Calculated properties

Experiment gives unstrained TaSi2 (P6422) a volume of 14.47 Å³/atom (diffraction). At the PBEsol level, tantalum disilicide (TaSi$_2$) (C2/m, No. 12) (uniaxial strain ε = -1% along [001]) shows a volume of 15.8 A^3/atom.
According to SevenNet-l3i5 (machine-learned potential), Co3 Cu6 Ti1 Zr2 (Fmmm, No. 69) has a volume of 13.4 A^3/atom.
At the MEAM (force field) level, Cu3 Pt4 (R3, No. 146) (uniaxial strain ε = -0.5% along [1$\bar{1}$00]) shows a volume of 13.9 A^3/atom.
At the PBEsol level, Gd1 Ni2 P2 (I4/mmm, No. 139) shows a volume of 13.8 A^3/atom.
At the r²SCAN+D4 level, Cu2 Lu1 Mg1 (P4/mmm, No. 123) shows a volume of 17.1 A^3/atom.
According to GFN1-xTB (tight binding), SiGe3 (P3m1) (+1.5% biaxial strain in the (0001) plane) has a volume of 24.1 A^3/atom.
Measurements on Rb2O (Fm-3m) find a volume of 25.52 Å³/atom (diffraction). At the r2SCAN level, rubidium monoxide (Rb$_2$O) (Pnma, No. 62) shows a volume of 23.9 A^3/atom.
Experimentally, unstrained MgGa (I41/a) has a volume of 19.16 Å³/atom (diffraction). According to PBEsol, MgGa (C2/m) (-0.8% uniaxial strain along [001]) has a volume of 18.8 A^3/atom.
In experiments on unstrained BaSi2 (P-3m1), the volume is 25.20 Å³/atom (diffraction). According to r2SCAN, trigonal barium disilicide (uniaxial strain ε = -1% along [1$\bar{1}$00]) has a volume of 25.4 A^3/atom.
At the rev-vdW-DF2 level, Bi2 Sb1 Te3 (P$\bar{3}$m1, No. 164) shows a volume of 34.1 A^3/atom.
At the HSE06 level, Hg3 Pb1 Se3 Te1 (Pmm2, No. 25) shows a volume of 33.5 A^3/atom.
According to PET-MAD-S 1.6 (machine-learned potential), Ca4 Cd1 Sn2 (R$\bar{3}$m, No. 166) (under 6 GPa pressure) has a volume of 27.4 A^3/atom.